Computed values

According to GGA-PBEsol, TiSi2O6 (C222) (-2.25% (100) biaxial strain, out-of-plane dimension fixed) has a conduction-band effective mass of 2.86 m₀.
At the HSE06@PBE level, SnGeSi2O8 (C2) (biaxially strained by -1.2% in the (100) plane) shows a calculated band gap of 5.14 eV.
At the GGA-PBEsol level, cubic BaZrO3 (Pm-3m) (at 4 GPa) (remark: without LO-TO splitting) shows an ω_max(Γ) of 534 cm-1. As measured, BaZrO3 (cubic perovskite, Pm-3m) at ambient pressure has a highest zone-centre phonon of 516 cm⁻¹ (single crystal, infrared reflectivity with Kramers-Kronig analysis).
At the GGA-PBE level, Cd2SSe (R3m) (shear strain of +1.8% between the [11-20] and [0001] directions) shows a directionally averaged hole effective mass (harmonic mean) of 0.205 m₀, an energy difference ΔE with respect to the unstrained lattice of 0.385 meV per atom and a shear stress τ of 0.250 GPa.
At the PET-OMat-S (machine-learned potential) level, In4TiAlAs5P (Cm) shows a cell volume per atom of 27.2 Å³ per atom.
According to r2SCAN+rVV10, Ga4PAs3 (Amm2) (biaxially strained by -1.5% in the (001) plane) has a cell volume per atom of 21.5 Å³ per atom.
At the GGA-PBEsol level, V3W4N7 (P3m1) (uniaxial strain ∥ [0001]: +1.6%) shows a near-Fermi-level density of states (DOS, window half-width ≈ 0.4 eV) of 0.424 states/eV per atom, an energy difference ΔE with respect to the unstrained lattice of 5.491 meV per atom and a uniaxial stress (tension positive) of 11.78 GPa.
According to GGA-PBEsol, Ba3HfZr2O9 (Cmmm) (biaxially strained by +3% in the (001) plane) (remark: doubtful) has a directionally averaged hole effective mass (harmonic mean) of 1.224 m₀.